Calculated properties

| Compound | Symmetry | Case | Functional | Volume per atom [Å³ per atom] | observed |
|---|---|---|---|---|---|
| cubic cerium(IV) oxide | - | - | r2SCAN meta-GGA | 13.4 | volume = 13.18 Å³/atom (298 K, diffraction) |
| C2 Cl4 N2 | P$\bar{1}$ | - | r²SCAN+D4 | 20.0 | - |
| Tl1 Y1 Zn1 | P6$_3$mc | - | GGA-PBE | 23.4 | - |
| Cs1 Te2 Tl1 | I4/mcm | - | r²SCAN+rVV10 | 39.4 | - |
| Mn1 Os1 | P6$_3$/mmc | - | GGA-PBE | 13.2 | - |
| Cl6 Cr1 Cs1 Ni1 | Cmc2$_1$ | - | r²SCAN+rVV10 | 25.2 | - |
| LiMg4GaO6 | P3112 | - | HSE06 hybrid DFT | 9.1 | - |
| Hf3Fe2H8 | Cmmm | - | r2SCAN meta-GGA | 8.2 | - |
| hexagonal cesium nickel trifluoride | P6$_3$/mmc | - | r²SCAN+U+rVV10 | 17.0 | volume = 17.60 Å³/atom (diffraction) |
| Al2 Sc1 | P6$_3$/mmc | - | r2SCAN meta-GGA | 18.0 | - |
| As6 Pd5 Ti6 | Amm2 | - | r2SCAN meta-GGA | 16.2 | - |
| LaOs2B2 | Fddd | - | GGA-PBE | 15.5 | - |
| K1 P2 S7 V1 | C2 | - | r2SCAN meta-GGA | 24.3 | volume = 23.32 Å³/atom (diffraction) |
| Cs12 Fe2 Mo3 O18 | Cm | - | r²SCAN+U | 25.4 | - |
| Cr2Ir3 | P-3m1 | no spin | r2SCAN meta-GGA | 13.2 | - |
| YAuH2 | P3m1 | - | GGA-PBE | 14.6 | - |